Task: estimate the DFT (LDA) result for ordered GaTe0.5Se0.5 [P-3m1] (+2% biaxial strain in the (0001) plane, other dimensions held) (remark: doubtful: the gap is so narrow that the bands may be crossed or inverted).
Answer: calculated VBM–CBM gap 0.02 eV
Experimentally, GaTe0.5Se0.5 (alloy, monoclinic, C2/m) has a band gap of 1.8 eV (nanostructure, photoluminescence).

Q: What does DFT (PBEsol) give for InAlO3 [R3c] (+2% biaxial strain in the (0001) plane, other dimensions held)?
A: The average nearest-neighbor distance is 1.962 Å, the distance from indium to the closest atom in its first coordination shell is 2.134 Å and the longest In–neighbour distance in the first coordination sphere is 2.297 Å.

Q: What does PET-OMAD-S (machine-learned potential) give for Mg5Pb [R32]?
A: The formation energy per atom is -0.04 eV per atom.

Q: What does PET-OMat-S (machine-learned potential) give for Co2NiSi2V [P21/m] (+1% uniaxial strain along [001])?
A: The V/N is 11.6 A^3/atom.

Q: What does DFT (LDA) give for AlMn2Zn [P4/mmm]?
A: The calculated VBM–CBM gap is 0.00 eV.

Q: What does MACE-MPA-0 (machine-learned potential) give for GeO3Sn [Amm2]?
A: The formation energy per atom is -1.39 eV per atom.

Q: What does PET-OMat-S (machine-learned potential) give for SbTe4 [P4/mcc] (+1.6% biaxial strain in the (001) plane)?
A: The strain energy Es is 3.659 meV per atom and the average in-plane stress (tensile positive) is 0.941 GPa.

Q: What does revPBE give for RuCo [R-3m]?
A: The calculated VBM–CBM gap is 0.00 eV.

Task: estimate the PET-OMat-S+D3(BJ) (machine-learned potential) result for LiSbSe2 [I41/amd] (-0.75% biaxial strain in the (100) plane).
Answer: strain energy Es 1.051 meV per atom and average in-plane stress (tensile positive) -1.041 GPa

Task: estimate the PET-OMAD-S (machine-learned potential) result for Cl3K5Te [P-62m].
Answer: lowest ω_opt(Γ) (< 0 if imaginary) -86.44 cm⁻¹

Q: What does PET-OMAD-S+D3(BJ) (machine-learned potential) give for ordered CoGe0.5Si0.5 [P21] (+3% biaxial strain in the (001) plane, other dimensions held)?
A: The strain energy Es is 28.10 meV per atom and the average in-plane stress (tensile positive) is 12.59 GPa.

Task: estimate the PET-OMat-S (machine-learned potential) result for MgNi2O3 [P-3m1] (-1% biaxial strain in the (0001) plane).
Answer: strain energy Es 2.036 meV per atom and average in-plane stress (tensile positive) -3.456 GPa

Task: estimate the MACE-MPA-0 (machine-learned potential) result for cubic GaP.
Answer: Vickers hardness (empirical model) 6.224 GPa, isotropic aggregate VP 5.810 km s⁻¹, polycrystalline shear wave velocity 3.209 km s⁻¹ and θD from the mean sound velocity 386.6 K
Experimentally, it has a Knoop hardness of 950 kgf/mm² (25 g load, orientation-dependent), a longitudinal speed of sound of 6.32 km/s (298 K), a transverse speed of sound of 3.75 km/s and a Debye temperature of 445 K (cubic, 300 K).

Q: What does PBE+D3(BJ) give for As2STe2 [C2/m] (-1.2% biaxial strain in the (100) plane) (remark: doubtful: the gap is so narrow that the bands may be crossed or inverted)?
A: The calculated VBM–CBM gap is 0.07 eV.

Q: What does r2SCAN+D3(BJ) give for AlB4N3As2 [Cm] (at 2 GPa)?
A: The lattice parameter a is 7.958 Å, the unit-cell parameter b is 6.630 Å, the c lattice constant is 5.007 Å, the density is 3.465 g/cm^3, the average nearest-neighbor distance is 1.585 Å and the distance from boron to the closest atom in its first coordination shell is 1.411 Å.

Q: What does MACE-MPA-0 (machine-learned potential) give for a sheet of NbTiS4 (on the lattice of NbWS4) (remark: without LO-TO splitting)?
A: The top zone-centre optical mode is 360 cm⁻¹.

Q: What does PET-OMat-S (machine-learned potential) give for Al4NPSb2 [R3m]?
A: The formation energy per atom is -0.17 eV per atom.

Q: What does DFT (PBEsol) give for Ag4CoFe3Pt4 [Pmm2] (on the lattice of Fe3CoPt4Ni4)?
A: The DOS within ~0.4 eV of EF is 0.833 states/eV per atom, the degree of spin polarisation around EF is -59.54 % and the highest spin moment of any atom is 3.041 Bohr magnetons.

Task: estimate the HSE06@PBE result for anti-Ruddlesden-Popper OSb2Sr4 [I4/mmm].
Answer: calculated VBM–CBM gap 1.67 eV

Q: What does MACE-MPA-0 (machine-learned potential) give for Ga3AsSb2 [I-4m2]?
A: The elastic stiffness coefficient c44 is 38.07 GPa.

Task: estimate the PW91 result for a sheet of SiPH6F.
Answer: calculated VBM–CBM gap 5.05 eV

Task: estimate the HSE06@PBE result for Ca3SeTe2 [P-6m2].
Answer: calculated direct gap Eg,dir 3.444 eV

Q: What does PET-OMAD-S (machine-learned potential) give for Cs2I9NaPb3 [P-3m1]?
A: The V/N is 48.6 A^3/atom.

Task: estimate the DFT (PBEsol) result for anti-Ruddlesden–Popper As2Ca4O (-1% uniaxial strain along [001]).
Answer: lowest ω_opt(Γ) (< 0 if imaginary) 104.4 cm⁻¹

Q: What does SevenNet-l3i5 (machine-learned potential) give for Co5Pd3 [Pm]?
A: The V/N is 12.8 A^3/atom.

Task: estimate the DFT (r2SCAN) result for a 2D sheet of SSeTi.
Answer: DOS within ~0.2 eV of EF 0.168 states/eV per atom

Q: What does PBE+U give for CaCrKO3 [Cmce]?
A: The highest spin moment of any atom is 2.820 Bohr magnetons.

Task: estimate the AM05 result for Ge2N2O [Cmc21] (-2% biaxial strain in the (010) plane).
Answer: electron effective mass 0.33 m₀

Q: What does hybrid DFT (HSE06) give for AsClTi [P3m1] (+3% biaxial strain in the (0001) plane, other dimensions held)?
A: The calculated direct gap Eg,dir is 1.828 eV.

Task: estimate the PW91 result for AlInIr2Sc4 [Pmmm].
Answer: DOS within ~0.2 eV of EF 0.562 states/eV per atom

Task: estimate the DFT (PBE) result for Cd6SSe5 [Cm].
Answer: formation energy per atom -0.62 eV per atom

Task: estimate the DFT (PBE) result for Ba3HfO9Ti2 [P4mm] (-3.6% biaxial strain in the (001) plane).
Answer: average in-plane stress (tensile positive) -5.250 GPa